Compound, Space group, Case, experiment, Theory, Remark, Result
YRh2P2, P4/nmm, +2% uniaxial strain along [001], -, WC, -, DOS within ~0.2 eV of EF 0.469 states/eV per atom
LiAu2F4, Fd-3m, -, -, WC, doubtful: it includes the strain energy of another functional's geometry, ΔHf -1.01 eV/atom
BaMgAg2V2O8, P-3, -, -, PBE0, -, theoretical smallest direct gap 5.403 eV
Ti3Al, No. 194, under biaxial strain of -0.5% in the (11-20) plane, "unstrained Ti3Al (P63/mmc): volume = 16.72 Å³/atom (300 K, diffraction)", DFT (PBEsol), -, V/N 16.0 Å³/atom
Ta3Co, Cmcm, on the lattice of Ta3Rh, -, r2SCAN meta-GGA, -, DOS within ~0.2 eV of EF 0.833 states/eV per atom; DOS spin polarization near EF 19.61 %; highest spin magnetic moment among all atomic sites 1.579 μ_B
K2GeF6, No. 164, under biaxial strain of -1.2% in the (0001) plane, "unstrained K2GeF6 (P-3m1): highest zone-centre phonon = 630 cm⁻¹ (powder, Raman)", DFT (PBEsol), without LO-TO splitting, ω_max(Γ) 586 cm⁻¹
CoIn2, No. 225, cell parameters taken from PdIn2, -, PBEsol+DMFT, -, maximum PM-phase persistent d-shell moment 0.551 μ_B; largest instantaneous d-shell magnetic moment 1.487 μ_B; mass enhancement m*/m 1.769
Sr2ScNbO6, No. 225, -, -, HSE06 hybrid DFT, -, theoretical smallest direct gap 4.330 eV
Zr8Cu2FeNi, P422, +3.6% shear strain between [001] and [110], -, SevenNet-l3i5 (machine-learned potential), -, strain energy 1.229 meV per atom; shearing stress (τ) 0.582 GPa
Ga7AlN8, No. 8, under an applied pressure of 4 GPa, -, DFT (PBEsol), -, V/N 11.0 Å³/atom
Ta2Ir, I4/mmm, -, -, DFT (PBEsol), -, lowest zone-center optical phonon frequency (negative if imaginary) 110.1 cm⁻¹
HfZrSn2Se8, No. 2, -, -, r2SCAN+D3(BJ), "doubtful: the average over energy may be far from the value at the Fermi level itself, and can even change the other way", DOS within ~0.4 eV of EF 0.236 states/eV per atom
In6N2P3As, No. 156, -, -, DFT (PBEsol), -, bulk modulus B 73 GPa
Be8CoIrAl2, No. 115, under an applied pressure of 6 GPa, -, TASK, -, electron effective mass 0.35 m_0
Fe8Ag, No. 139, -, -, EAM (force field), -, V/N 12.3 Å³/atom
YbHg2P2, No. 164, -, -, DFT (PBEsol), -, volumetric mass density 9.922 g cm⁻³; a-axis length 4.271 Å; average distance from the Hg site to its 4 nearest neighbors 2.662 Å
Cu2SnTe3, No. 36, under biaxial strain of +2% in the (001) plane, -, HSE06 hybrid DFT, doubtful, theoretical smallest direct gap 0.445 eV
ZnSe, No. 225, under an applied pressure of 4 GPa, ZnSe (F-43m) at ambient pressure: volume = 22.55 Å³/atom (diffraction), DFT (PBEsol), -, V/N 17.5 Å³/atom
CaFe3O4, Pm-3m, spins 120° order, -, DFT-LDA, -, theoretical band-gap energy 0.00 eV
YZrTaO6, No. 163, -, -, r2SCAN meta-GGA, -, elastic constant C33 170.1 GPa; elastic constant C44 81.38 GPa; νH 0.293; polycrystalline longitudinal sound velocity 6.434 km s⁻¹; aggregate shear-wave velocity VS 3.484 km s⁻¹; θD^el 489.0 K
AgSbS16F6, No. 15, -, volume = 21.92 Å³/atom (diffraction), r2SCAN+D3(BJ), -, V/N 21.4 Å³/atom
InGaAl4As4P2, No. 8, -, -, r2SCAN meta-GGA, -, ΔHf -0.57 eV/atom
Ti5Ru3, No. 123, under biaxial strain of +2.4% in the (100) plane, -, DFT (PBEsol), -, DOS within ~0.2 eV of EF 0.744 states/eV per atom; strain energy 20.18 meV per atom; average in-plane stress (tensile positive) 8.882 GPa
Ca2AuO2I, No. 166, under biaxial strain of +0.75% in the (10-10) plane, -, WC, -, theoretical band-gap energy 2.11 eV